Crystal  Symmetry  experimental value  Theory  Result
Y3BiSe6  P21/m  -  r²SCAN shifted to the HSE06 gap with spin–orbit coupling  calculated onset above band gap 0.06 eV; onset of direct absorption at 10 per μm 2.06 eV; direct absorption at 589 nm 11 per μm; efficiency of an ideal solar cell 0.5 μm thick by direct absorption 29.3 %
rhombohedral Sc12NbC7 (scandium niobium carbide)  R-3, rhombohedral  -  DFT (r2SCAN)  calculated band gap 0.00 eV
monoclinic CeVO3 (cerium vanadium oxide)  P21/c, monoclinic  -  hybrid DFT (HSE06)  calculated least direct gap 2.71 eV
orthorhombic PBr5  Pbcm, orthorhombic  volume 32.83 Å³/atom (diffraction)  r²SCAN+rVV10  volume 32.6 Å³/atom
HfV2F8  C2/m  -  r²SCAN+U  sizes of spin moments (with spin-orbit coupling, V) 2.26 μB
orthorhombic Co-Ni-Pt compound Co5NiPt2  Pbam, orthorhombic  -  DFT (r2SCAN)  plasma frequency 5.71 eV; rms Fermi velocity 4.22 ×10⁵ m/s; resistivity times mean free path 9.34 ×10⁻¹⁶ Ω m²; lowest plasma frequency 5.69 eV; highest plasma frequency 5.73 eV; resistivity times mean free path along best axis 9.00 ×10⁻¹⁶ Ω m²
Ca3Au3Si  C2/m  -  DFT (r2SCAN)  formation energy -0.76 eV/atom
C-type AlP3O9  Cc  -  DFT (r2SCAN)  elastic constant (C44) 60.1 GPa; elastic constant (C55) 71.5 GPa; elastic constant (C66) 84.2 GPa; elastic constant (C15) -20.2 GPa; elastic constant (C25) -6.7 GPa; elastic constant (C35) 0.6 GPa
YVSe4  P-1  -  r²SCAN+rVV10 shifted to the HSE06 gap  refractive index at long wavelengths 2.81; electronic permittivity 7.89; refractive index at 589 nm 3.51; birefringence at long wavelengths 0.288; birefringence at 589 nm 0.727; onset of direct absorption at 1 per μm 1.95 eV
orthorhombic Ca-Ag-Ga compound CaAg3Ga2  Cmmm, orthorhombic  -  DFT (r2SCAN)  elastic constant (C11) 120 GPa; elastic constant (C12) 50.1 GPa; elastic constant (C13) 46.6 GPa; elastic constant (C22) 112 GPa; elastic constant (C23) 52.3 GPa; elastic constant (C33) 157 GPa
AlTiV2O6  R3  -  r²SCAN+U  energy above hull 46 meV/atom; density 4.58 g/cm³
Pd2Pt4In2B  I4/mmm  -  DFT (r2SCAN)  quadrupole coupling size (In) 34.9 MHz; highest NQR line (In) 5.81 MHz; field gradient Vzz (B) 0.71 ×10²¹ V/m²; field gradient's asymmetry (B) 0.00; quadrupole coupling size (B) 0.695 MHz; highest NQR line (B) 0.348 MHz